DFT results

According to r²SCAN+rVV10, NiCo (Fd-3m) has a net moment of 1.3 μB per atom. As measured, Co0.5Ni0.5 (alloy, Fm-3m) has a saturation moment per atom of 1.14 μB.

At the DFT (PBEsol) level, Zr4Ti3N7 (C2/m) (+2% biaxial strain in the (001) plane, other dimensions held) shows a mean distance to the nearest neighbour of 2.198 Å, a shortest distance from Ti to its first shell of neighbours of 2.141 Å and a longest distance from Ti to its first shell of neighbours of 2.280 Å.

At the MACE-MPA-0 (machine-learned potential) level, Zn₅V₄ (I4/mmm) (-0.8% biaxial strain in the (001) plane) shows a volume of 14 Å³ per atom. When unstrained Zn5V4 (I4/mmm) is measured, the volume is 14.22 Å³/atom (diffraction).

At the PET-MAD-S 1.6 (machine-learned potential) level, CuPt-ordered GaInAs₂ shows an energy of formation of -0.4 eV per atom.

According to DFT-LDA, a two-dimensional crystal of GaBi₃Se₃Te₃ (on the lattice of Bi3SbSe3Te3) has an electron affinity of 5.2 eV.

According to DFT (PBE), BiMn2VO7 (Cm) (-1% biaxial strain in the (001) plane) has a largest spin moment on one atom of 3.586 μB, an energy relative to the unstrained cell of 2.089 meV/atom and a mean in-plane stress, positive in tension of -2.493 GPa.

At the DFT (PBEsol) level, CrTi₂Zr₂N₅ (Immm) (+3% uniaxial strain along [100]) shows a density of states within about 0.2 eV of the Fermi level of 0.407 states/eV per atom, a spin polarisation near the Fermi level of 5.72 %, a largest spin moment on one atom of 2.498 μB, an energy relative to the unstrained cell of 11.12 meV/atom and a uniaxial stress, positive in tension of 11.54 GPa.

According to PET-MAD-S 1.6 (machine-learned potential), GeSi3O8 (P-4) (+1% biaxial strain in the (001) plane) has a volume of 15 Å³ per atom.

At the r2SCAN meta-GGA level, Sn₂NiCu₅ (Pmm2) (-1.6% uniaxial strain along [010]) shows a calculated band gap of 0.0 eV.

According to PET-OMat-S (machine-learned potential), MoW₂Si₆ (C222) (-3.6% biaxial strain in the (010) plane, other dimensions held) (remark: without LO-TO splitting) has a top optical phonon of 481 cm⁻¹.

According to DFT (PBE), CuSnO2 (P4mm) (remark: doubtful) has a density of states within about 0.2 eV of the Fermi level of 0.406 states/eV per atom and a mean Fermi velocity of 3.472 10⁵ m/s.

At the DFT (PBEsol) level, HfTaN2 (P-6m2) shows a density of states within about 0.2 eV of the Fermi level of 0.320 states/eV per atom and a mean Fermi velocity of 4.978 10⁵ m/s.

According to Stillinger-Weber (force field), Zn₅S₃SeTe (R3m) (remark: without LO-TO splitting) has a top optical phonon of 448 cm⁻¹.

At the PET-OMat-S+D3(BJ) (machine-learned potential) level, chalcopyrite MgSiN2 (I-42d) shows an energy of formation of -1.3 eV per atom.

According to DFT (PBEsol), rhombohedral barium metatitanate (+2% biaxial strain in the (0001) plane) has a lattice constant a of 5.762 Å, a lattice constant c of 6.904 Å, a density of 5.852 g/cm³, a mean distance to the nearest neighbour of 2.052 Å, a shortest distance from Ba to its first shell of neighbours of 2.768 Å and a longest distance from Ba to its first shell of neighbours of 2.914 Å. When unstrained BaTiO3 (P4mm) is measured, the density is 6.017 g/cm³ (theoretical (fully dense) density). When unstrained BaTiO3 (R3m) is measured, a = 5.657, c = 6.957 Å (diffraction).

According to DFT (PBEsol), TaNi3 (Fm-3m) (remark: without LO-TO splitting) has a top optical phonon of 243 cm⁻¹.

According to DFT (PBE), B2 ruthenium monoaluminide (Pm-3m) (+2.4% uniaxial strain along [001]) has a density of 7.779 g/cm³, a mean distance to the nearest neighbour of 2.609 Å, a shortest distance from Ru to its first shell of neighbours of 2.609 Å, a longest distance from Ru to its first shell of neighbours of 2.609 Å and a mean transverse strain of -0.732 %. Experiment gives unstrained RuAl (CsCl type (B2), Pm-3m) a density of 7.87 g/cm³ (theoretical density).

According to HSE06@PBE, h-boron nitride (at 1.5 GPa) has a calculated smallest direct gap of 4.699 eV. Experimentally, BN (hexagonal (h-BN), P63/mmc) has a smallest direct gap of 6.45 eV (film, doped, 300 K, photocurrent excitation spectroscopy).

At the DFT (PBEsol) level, Sr₂SiMnO₆ (P-3m1) (remark: not the ground state) shows a lowest optical phonon at the zone centre (negative if imaginary) of -55.81 cm⁻¹.

At the DFT (PBEsol) level, BaSrTi₂O₆ (BST 50/50) (P4/mmm) (+1.5% uniaxial strain along [001]) shows a volume of 12 Å³ per atom.

At the DFT-LDA level, YAlO₃ (yttrium monoaluminate) (R-3c) shows an energy of formation of -3.8 eV per atom. In experiments on YAlO3 (perovskite, Pnma), the formation enthalpy is -1813.4 kJ/mol (298 K).

At the DFT-LDA level, NbZrO₄ (P-4m2) shows a density of states within about 0.2 eV of the Fermi level of 0.637 states/eV per atom, a shear modulus (Hill average) of 86.63 GPa, a Young's modulus (Hill average) of 230.3 GPa, an elastic constant C11 of 440.1 GPa, an elastic constant C12 of 234.2 GPa and an elastic constant C13 of 92.55 GPa.

According to CHGNet 0.3.0 (machine-learned potential), MnSnSr₂O₆ (P-3m1) (remark: not the ground state) has a lowest optical phonon at the zone centre (negative if imaginary) of -148.5 cm⁻¹.

According to LDA+U, Hf₂InCuO₆ (P4/mmm) (remark: doubtful) has a density of states within about 0.2 eV of the Fermi level of 0.196 states/eV per atom.

At the r2SCAN meta-GGA level, β-Fe₂PO₅ (+1% uniaxial strain along [110]) shows a mean transverse strain of -0.347 %.

At the DFT (PBEsol) level, TiHfSr₂O₆ (P4/mmm) (+3% biaxial strain in the (001) plane, other dimensions held) shows a mean distance to the nearest neighbour of 2.179 Å, a shortest distance from Sr to its first shell of neighbours of 2.876 Å and a longest distance from Sr to its first shell of neighbours of 2.906 Å.

At the SevenNet-l3i5 (machine-learned potential) level, CuInS₂ (copper indium disulfide) (P6₃/mmc) (remark: without LO-TO splitting) shows a top optical phonon of 428 cm⁻¹. In experiments on CuInS2 (I-42d), the highest zone-centre phonon is 328 cm⁻¹ (infrared spectroscopy).

At the r2SCAN meta-GGA level, Hf₂N₂Te (P-3m1) shows a density of states within about 0.2 eV of the Fermi level of 0.094 states/eV per atom, a shear modulus (Hill average) of 78.66 GPa, a Young's modulus (Hill average) of 201.4 GPa, an elastic constant C11 of 265.4 GPa, an elastic constant C12 of 129.9 GPa and an elastic constant C13 of 85.13 GPa.

According to DFT (PBEsol), MgTe (magnesium telluride) (P6₃mc) (+1% uniaxial strain along [11-20]) has an energy relative to the unstrained cell of 0.330 meV/atom and a uniaxial stress, positive in tension of 0.317 GPa.

According to PBE+D3(BJ), Pt₃ZrSe₈ (C2/m) (+3% uniaxial strain along [001], other dimensions held) has a calculated band gap of 0.0 eV.

According to DFT (PBE), In2PAs (P3m1) (remark: doubtful: it includes the strain energy of another functional's geometry) has an energy of formation of -0.2 eV per atom.

According to DFT (PBEsol), a two-dimensional crystal of ReSSe has a work function of 4.3 eV.